When Hf2ZrGeSi2N8 (space group C2) is calculated with PBEsol, the cell volume per atom is 12 Å3/atom.
When α-strontium disilicide is calculated with PET-OMat-S (machine-learned potential), the cell volume per atom is 24 Å3/atom. In the lab, it shows a volume of 23.04 Å³/atom (diffraction).
We ran PET-OMat-S (machine-learned potential) on PtNiGeSi (space group P2_1/m) and found that its cell volume per atom is 15 Å3/atom.
We ran PBEsol on TaP4 (space group C2/c) and found that its cell volume per atom is 17 Å3/atom.